Calculated properties

CuPt-ordered Ga2PAs was studied in r2SCAN+D3(BJ), where its average volume per atom equals 21 A^3/atom.
Within MACE-MPA-0 (machine-learned potential), monoclinic Sc2In3AlN6 (Cm) (biaxial ε_∥ = -3.6%, (001) plane) is found to have an average volume per atom of 12 A^3/atom.
When unstrained CoFe (Pm-3m) is measured, the volume is 11.66 Å³/atom (diffraction). CoFe (Pmm2) (-2% biaxial strain in the (001) plane) was studied in GGA-PBEsol, where its average volume per atom equals 11 A^3/atom.
In the lab, unstrained LaVO4 (P21/c) shows a volume of 13.90 Å³/atom (293 K, diffraction). t-lanthanum vanadate (biaxial ε_∥ = +3%, (100) plane) was studied in GGA-PBEsol, where its average volume per atom equals 16 A^3/atom.